Computed values

Q: What does r²SCAN+U+rVV10 give for VCrI4 [P-1]?
A: The cell volume per atom is 33.0 Å³ per atom.

Task: estimate the r²SCAN+rVV10 result for ZrCe2Sr3As6 [C2/m].
Answer: cell volume per atom 27.1 Å³ per atom

Q: What does r2SCAN give for CrTlCsO4 [P2_1/m]?
A: The cell volume per atom is 19.6 Å³ per atom.

Task: estimate the r2SCAN result for Ca2PdAg3 [Cm].
Answer: cell volume per atom 22.2 Å³ per atom

Task: estimate the r2SCAN result for Fe6CN [R-3].
Answer: cell volume per atom 10.2 Å³ per atom

Task: estimate the r2SCAN result for IrCo2Hf [P4/mmm].
Answer: cell volume per atom 14.0 Å³ per atom

Task: estimate the r²SCAN+U result for RuCoBa2O6 [I4/mmm].
Answer: cell volume per atom 13.0 Å³ per atom

Q: What does r2SCAN give for ordered Ca5Ge2.25Si0.75O11 [P1]?
A: The cell volume per atom is 13.4 Å³ per atom.

Task: estimate the r2SCAN result for Cu3Se2F2 [P21/c].
Answer: cell volume per atom 17.0 Å³ per atom

Q: What does r2SCAN give for Ga2Cu3Ca [P6/mmm]?
A: The cell volume per atom is 15.9 Å³ per atom.

Task: estimate the r2SCAN result for Lu2Ti2O5Se2 [I4/mmm].
Answer: cell volume per atom 15.4 Å³ per atom

Q: What does r²SCAN+rVV10 give for C5H5NO3SZn [P2_1/c]?
A: The cell volume per atom is 10.5 Å³ per atom.
As measured, it has a volume of 11.53 Å³/atom (273 K, diffraction).

Task: estimate the r²SCAN+rVV10 result for C7H8O9PbS [P-1].
Answer: cell volume per atom 9.8 Å³ per atom

Q: What does r2SCAN give for ZnRh7 [Fm-3m]?
A: The cell volume per atom is 13.7 Å³ per atom.

Task: estimate the r2SCAN result for HfBiBa2O6 [I4/m].
Answer: cell volume per atom 15.6 Å³ per atom

Q: What does r²SCAN+rVV10 give for PuAgCs2I6 [C2/m]?
A: The cell volume per atom is 42.6 Å³ per atom.

Task: estimate the r2SCAN result for Pd3La2Si3 [Pmmn].
Answer: cell volume per atom 19.8 Å³ per atom

Task: estimate the r²SCAN+rVV10 result for Pd3Sr2Sb3 [Immm].
Answer: cell volume per atom 24.6 Å³ per atom

Q: What does r2SCAN give for Sn3Zr4Sc2N3 [C2/c]?
A: The cell volume per atom is 17.2 Å³ per atom.

Task: estimate the r²SCAN+U result for CuBa3Sb2O9 [Cc].
Answer: cell volume per atom 14.1 Å³ per atom

Q: What does r²SCAN+U give for RhFe2Sr3O9 [P-3m1]?
A: The cell volume per atom is 12.2 Å³ per atom.

Task: estimate the r²SCAN+rVV10 result for MoW2Te2S4 [P-6m2].
Answer: cell volume per atom 20.9 Å³ per atom

Q: What does r2SCAN give for TiUK2S6 [Cm]?
A: The cell volume per atom is 24.3 Å³ per atom.

Q: What does r2SCAN give for Ti5P3O [P6_3/mcm]?
A: The cell volume per atom is 12.9 Å³ per atom.